Calculated properties

* PdSe2Br6 (P-1), under an applied pressure of 1 GPa: M06-2X calculated direct band gap 4.837 eV
* Ba4BiSbO8 (Cmmm): r²SCANh calculated direct band gap 3.228 eV
* LiGaC (F-43m): LDA calculated direct band gap 1.940 eV
* Rb3AuI2 (I4/mmm): HISS+SOC calculated direct band gap 3.492 eV, isotropic shear modulus μ (Hill approximation) 5.08 GPa, Young's modulus (Voigt–Reuss–Hill average) 13.02 GPa, elastic constant C11 16.41 GPa, elastic constant C12 10.64 GPa, elastic constant C13 2.79 GPa
* carbon dioxide (CO2) (R-3c), under an applied pressure of 3 GPa: HISS calculated direct band gap 9.925 eV
* Cs2PbClBr5 (I4mm): HSE calculated direct band gap 1.622 eV
* Zn2GaPN4 (I-4), +3% (001) biaxial strain: HSE calculated direct band gap 4.202 eV, energy relative to the unstrained structure 14.29 meV atom⁻¹, direction-averaged in-plane stress σip (positive for tension) 6.948 GPa
* yttrium oxytelluride (Y2O2Te) (I4/mmm), uniaxial [100] strain of +1.6%, laterally clamped: HSE calculated direct band gap 2.889 eV, energy relative to the unstrained structure 2.810 meV atom⁻¹, uniaxial stress (tension positive) 3.067 GPa
* cubic dicalcium stannide, -2% uniaxial strain parallel to [001]: r²SCAN+D3(BJ) calculated direct band gap 0.913 eV; vs observed: unstrained Ca2Sn (PbCl2 type, Pnma): band gap = 0.9 eV
* silicon phosphide (SiP) (R3m), uniaxial [1-100] strain of +3%, laterally clamped: M06-SX calculated direct band gap 2.397 eV; vs observed: unstrained SiP (Cmc21): band gap = 1.71 eV
* Sn3S4Se2 (P3m1): GW (G0W0 from HSE06) calculated direct band gap 2.344 eV
* Zn2AlBiO6 (R3), -1% (11-20) biaxial strain: r²SCAN calculated direct band gap 1.511 eV
* MgZnS2 (I-42d), +3% uniaxial strain parallel to [110]: r²SCAN calculated direct band gap 3.268 eV
* Ga4PAsSb2 (Pmm2), -0.75% uniaxial strain parallel to [010]: B3PW91 calculated direct band gap 1.016 eV
* BiSb3P4Se4 (P1), on the lattice of BiSb3P4S4: r²SCAN+D4 calculated direct band gap 0.949 eV
* Rb4SSe (P4/mmm), lattice parameters set to K4SSe values: r²SCAN calculated direct band gap 2.534 eV
* Cs2Te5 (C2/m), lattice parameters set to Rb2Te5 values: WC calculated direct band gap 0.567 eV
* aluminum orthophosphate (AlPO4) (P2_1), +2.4% biaxial strain in (001), no Poisson relaxation: HISS calculated direct band gap 8.200 eV
* Ag2InGaTe4 (I-4), at 8 GPa: GGA-PBEsol calculated direct band gap 0.603 eV; vs observed: AgGa0.5In0.5Te2 (alloy, I-42d): band gap = 1.14 eV (film, optical absorption)
* MgZnSnO4 (Imma): r²SCAN+rVV10 calculated direct band gap 2.773 eV
* Ruddlesden-Popper Ba2ZrO4, under an applied pressure of 12 GPa: B3LYP calculated direct band gap 5.229 eV
* P2Te5 (Fdd2): HSE calculated direct band gap 1.313 eV
* Ba3Lu4O9 (R32), +2% biaxial strain in (0001), no Poisson relaxation: HSE calculated direct band gap 4.538 eV; vs observed: unstrained Ba3Lu4O9 (R3): band gap = 5.64 eV (powder, diffuse reflectance)
* AlAsSe3 (C2/m): HSE06+D3(BJ) calculated direct band gap 1.646 eV, direction-averaged hole mass mh (harmonic mean) 0.745 m0
* CdI2-type silicon disulfide, -0.5% uniaxial strain parallel to [11-20]: rev-vdW-DF2 calculated direct band gap 1.940 eV
* rock-salt germanium monosulfide: rVV10 (remark: doubtful: the gap is so narrow that the bands may be crossed or inverted) calculated direct band gap 0.124 eV; vs observed: GeS (Pnma): smallest direct gap = 1.7 eV (single crystal, 20 K, photoreflectance)
* Cd4Zn2Se5Te (P3m1), at 0.5 GPa: r²SCAN0 calculated direct band gap 1.686 eV
* CsRbCaH4 (I4mm), shear strain of +3% between the [100] and [001] directions: PBE0 calculated direct band gap 4.948 eV
* Cu2CrS4 (P-42m), +2% biaxial strain in (001), no Poisson relaxation: rVV10 calculated direct band gap 0.448 eV
* Na2TaBiO6 (R3), -1.6% (10-10) biaxial strain: HSE calculated direct band gap 3.157 eV
* nitrogen (N) (Cmcm), +1.5% uniaxial strain parallel to [010]: TM calculated direct band gap 7.586 eV; vs observed: N2 (Pa-3): optical gap = 8.5 eV (film, 6 K, VUV absorption)
* Ge2N2O (Cmc2_1), +1% uniaxial strain parallel to [010]: HSE calculated direct band gap 4.529 eV